Computed values

CoAuCu2Sn4 (P3m1), -3% uniaxial strain along [11-20] by PBE -> volume 19.5 Å³ per atom
SnSi4Ge5 (R3m), +0.8% uniaxial strain along [0001] by GFN1-xTB (tight binding) -> volume 24.1 Å³ per atom
Ba2 H3 N1 S6 (P-62m) by MACE-MPA-0 (machine-learned potential) -> volume 23.0 Å³ per atom
Ge4 Pb1 Si1 Ta2 (P-42m), +1% equibiaxial strain in (001) by PBE -> volume 26.9 Å³ per atom
In1 P1 S4 (I-4), +1.5% equibiaxial strain in (100) by MACE-MPA-0 (machine-learned potential) -> volume 26.0 Å³ per atom [experiment: unstrained In1 P1 S4 (I-4): volume 23.87 Å³/atom (diffraction)]
palladium nickel silicide (PdNi7Si4) (P-3m1), under 5 GPa pressure by GFN1-xTB (tight binding) -> volume 12.2 Å³ per atom
indium gallium aluminum antimonide (InGaAl2Sb4) (Pm) by PET-OMAD-S (machine-learned potential) -> volume 30.3 Å³ per atom
tantalum sulfide (Ta2S5) (P2/m), under 3 GPa pressure by PBEsol -> volume 23.0 Å³ per atom